Calculated properties

HfSeTe in F-43m
functional: PET-OMAD-S (machine-learned potential)
Hill-averaged shear modulus G<sub>H</sub>: 20.74 GPa
aggregate Young's modulus Y (VRH): 52.15 GPa
single-crystal elastic constant C11: 58.00 GPa
single-crystal elastic constant C12: 24.66 GPa
single-crystal elastic constant C44: 24.01 GPa
Poisson's ratio from the Hill-averaged bulk and shear moduli: 0.257

VCl<sub>2</sub> in No. 12, +3% [010]/[001] shear strain
functional: HISS
computed band gap: 5.44 eV

VAgBaNaSe<sub>4</sub> in No. 82
functional: r2SCAN meta-GGA
mean density of states in a window of roughly ±0.2 eV centred on E<sub>F</sub>: 0.444 states/eV per atom
spin polarization near the Fermi level: 99.34 %
largest atomic spin magnetic moment: 1.231 Bohr magnetons

Hf3NbTa4Ge4 in Amm2
functional: r2SCAN meta-GGA
mean Nb–neighbor distance (5 nearest neighbors): 2.768 Å

Pt<sub>3</sub>Ti<sub>3</sub>GeSi<sub>2</sub> in No. 44
functional: r2SCAN meta-GGA
formation energy: -1.04 eV atom⁻¹

W<sub>5</sub>V<sub>3</sub> in No. 229
functional: PET-OMAD-S (machine-learned potential)
formation energy: -0.08 eV atom⁻¹

ZnCa<sub>3</sub>O in No. 221
functional: DFT-LDA
atomic volume: 20.8 Å^3/atom

NaCl-type ScS
functional: revTPSS
atomic volume: 17.6 Å^3/atom
measured: volume 17.23 Å³/atom (diffraction)

ZnFr<sub>2</sub>H<sub>4</sub> in No. 139
functional: DFT (PBEsol)
remark: without LO-TO splitting
highest optical phonon frequency at Γ: 1291 cm^-1

TaZrSi in No. 129
functional: HSE06 hybrid DFT
lowest Γ-point phonon frequency excluding acoustic modes (imaginary reported as negative): 133.7 cm^-1

AlHf<sub>4</sub>B<sub>2</sub>Te in No. 187, keeping the Hf<sub>4</sub>AlC<sub>2</sub>Te lattice
functional: TM
mean density of states in a window of roughly ±0.2 eV centred on E<sub>F</sub>: 0.528 states/eV per atom

Pt<sub>5</sub>Ru in No. 12
functional: AM05
mean density of states in a window of roughly ±0.2 eV centred on E<sub>F</sub>: 1.459 states/eV per atom

Ge<sub>2</sub>LaNbO<sub>6</sub> in No. 146
functional: vdW-DF2
remark: doubtful: it relaxed to a cell whose proportions differ from the given one's by over 8%
atomic volume: 16.0 Å^3/atom

La<sub>2</sub>ZnN<sub>2</sub> in No. 139
functional: optB86b-vdW
mean density of states in a window of roughly ±0.2 eV centred on E<sub>F</sub>: 0.365 states/eV per atom

La<sub>2</sub>Ca<sub>2</sub>O<sub>2</sub>S<sub>3</sub> in No. 12
functional: DFT (PBEsol)
remark: doubtful: it relaxed to a cell whose proportions differ from the given one's by over 8%
hole eff. mass (directional harmonic avg.): 0.952 m_e
Hill-averaged shear modulus G<sub>H</sub>: 32.00 GPa
aggregate Young's modulus Y (VRH): 82.80 GPa
Poisson's ratio from the Hill-averaged bulk and shear moduli: 0.294
polycrystalline longitudinal sound velocity: 5.266 km s⁻¹

Zn<sub>2</sub>RhBa in No. 160
functional: DFT (PBEsol)
atomic volume: 22.8 Å^3/atom

InNi<sub>6</sub>Sb in No. 187
functional: r2SCAN meta-GGA
intrinsic resistivity at 300 K: 14.5 μΩ·cm

CrRu2Ga in Fm-3m
functional: r2SCAN meta-GGA
remark: without LO-TO splitting
highest optical phonon frequency at Γ: 232 cm^-1

InAu<sub>2</sub>Y<sub>3</sub> in No. 123, (100) in-plane biaxial strain of +2%, no out-of-plane cell relaxation
functional: DFT (PBEsol)
lowest Γ-point phonon frequency excluding acoustic modes (imaginary reported as negative): 41.62 cm^-1

ZnBe<sub>3</sub>Se<sub>4</sub> in No. 215
functional: DFT (PBEsol)
lowest Γ-point phonon frequency excluding acoustic modes (imaginary reported as negative): 102.2 cm^-1
orientationally averaged electronic relative permittivity ε<sub>r</sub>,∞: 6.407
direction-averaged n(0): 2.531
birefringence (n<sub>e</sub> − n<sub>o</sub>): 0.000

Cs2ThI2Br4 in C2/m
functional: r2SCAN meta-GGA
D<sub>calc</sub>: 4.579 g/cm3
mean nearest-neighbour (NN) spacing: 3.127 Å
unit-cell parameter a: 14.58 Å
b-axis length: 8.067 Å
length of lattice vector c: 6.605 Å
lattice parameter β (conventional cell): 90.95 deg

Al<sub>3</sub>InAs<sub>2</sub>Sb<sub>2</sub> in No. 160
functional: r2SCAN meta-GGA
remark: without LO-TO splitting
highest optical phonon frequency at Γ: 365 cm^-1

Cu<sub>2</sub>Ge in No. 189
functional: r2SCAN-L
remark: doubtful: it includes the strain energy of another functional's geometry
formation energy: 0.14 eV atom⁻¹

Li2ScTlS2Se2 in P1, -0.75% uniaxial strain along [010]
functional: PET-MAD-S 1.6 (machine-learned potential)
lowest Γ-point phonon frequency excluding acoustic modes (imaginary reported as negative): 65.93 cm^-1